Computed values

crystal, symmetry, system, functional, remark, result, expt.
RbKLi2Se2, P4mm, -, r2SCAN, -, lattice constant a 4.553 Å; lattice constant c 7.403 Å; D_calc 3.206 g/cm^3; average nearest-neighbour interatomic distance 2.896 Å; min. Rb–1NN distance 3.421 Å; longest Rb–neighbour distance in the first coordination sphere 3.464 Å, -
Cs2Mg2PAs, P4mm, -, mBEEF, -, E_f -0.8 eV atom⁻¹, -
BaLaScHfO6, R3, -, PBEsol, -, "orientationally averaged electronic relative permittivity ε_r,∞ 4.512; orientationally averaged refractive index in the long-wavelength limit 2.124; extraordinary minus ordinary refractive index -0.039", -
MgCdSe2, P4/mmm, -, LDA (VWN), -, electronic density of states near the Fermi level (within about 0.2 eV) 0.183 states/eV per atom; average Fermi velocity 3.466 10⁵ m/s, -
Hf2ZrAg, P4/mmm, -, LDA, -, mean atomic volume 20 Å³/atom, -
Ga2Al2AsSb3, P3m1, -, SCAN+rVV10, doubtful: it includes the strain energy of another functional's geometry, E_f -0.2 eV atom⁻¹, -
ScCu5, F-43m, -, PBEsol, doubtful: two programs disagree under PBEsol, isotropically averaged Drude plasma energy 3.617 eV, -
Sc2InO, R-3m, -, SevenNet-0 (machine-learned potential), doubtful: it relaxed to a cell whose proportions differ from the given one's by over 8%, lowest optical phonon frequency at Γ (imaginary shown as negative) 72.27 cm^-1, -
CrAu3, Pm-3m, -, PBEsol, not the ground state, electronic density of states near the Fermi level (within about 0.4 eV) 0.474 states/eV per atom; Voigt–Reuss–Hill shear modulus 32.11 GPa; VRH Young's modulus 90.19 GPa; highest Γ-point phonon frequency of the simulation cell 180.8 cm^-1; largest on-site spin moment 3.801 μB; Poisson's ratio (Hill) 0.404, -
SrCrF6, R-3, -, r2SCAN, -, mean atomic volume 15 Å³/atom, SrCrF6 (R-3m): volume 12.52 Å³/atom (diffraction)
HfV2N, P4/nmm, constrained to the HfTa2N lattice, r2SCAN, doubtful, V-site bond distance averaged over the first neighbor shell 2.721 Å, -
TaAuZn2, Fm-3m, -, HSE06, -, calculated band gap E_g 0.0 eV, -